Calculated properties

Task: estimate the PBEsol result for MoWCo4 (space group F-43m, #216).
Answer: volume 11.6 Å³ per atom

Q: What does r2SCAN+D3(BJ)-ATM give for Cd2Zn4S3Te3 (space group Cm, #8) (+3% biaxial strain in the (001) plane)?
A: The hole mass (harmonic mean over directions) is 0.300 m_e.

Q: What does r2SCAN give for CrNbO4 (space group Cmmm)?
A: The largest spin moment on one atom is 2.677 μB.

Q: What does r2SCAN give for NaBiS2 (space group R-3m, #166) (+1% uniaxial strain along [11-20])?
A: The energy relative to the unstrained cell is 0.580 meV/atom and the uniaxial stress, positive in tension is 0.777 GPa.

Task: estimate the PBE result for InAlPSb (space group R3m) (on the lattice of InGaPSb).
Answer: bulk modulus 53 GPa

Q: What does PET-MAD-S 1.6 (machine-learned potential) give for In3Ga5P8 (space group P3m1, #156) (remark: without LO-TO splitting)?
A: The top optical phonon is 381 cm⁻¹.

Q: What does r2SCAN give for ZrGa3 (space group I4/mmm, #139)?
A: The volume is 17.2 Å³ per atom.
Experiment gives it a volume of 17.21 Å³/atom (diffraction).

Q: What does PBEsol give for ZrTaC2 (space group R-3m, #166)?
A: The lowest optical phonon at the zone centre (negative if imaginary) is 153.1 cm⁻¹.